monoclinic Cu2GeS3, ε_[001] = -0.8%, uniaxial | HISS | calculated band gap 2.06 eV; vs measured: unstrained Cu2GeS3 (Cc): band gap 1.59 eV (exciton photoluminescence)
monoclinic Si3 Sn1 (P2/m, monoclinic) | HSE12 | calculated band gap 0.81 eV
cubic Mo2 Nb1 (Fd-3m, cubic) | HSE06 | calculated band gap 0.00 eV
hcp Al, +1.6% strain along [0001], no Poisson relaxation | GW (G0W0 from PBEsol) | calculated band gap 0.00 eV; vs measured: unstrained Al (phase not stated): band gap 0 eV (a metal, no gap)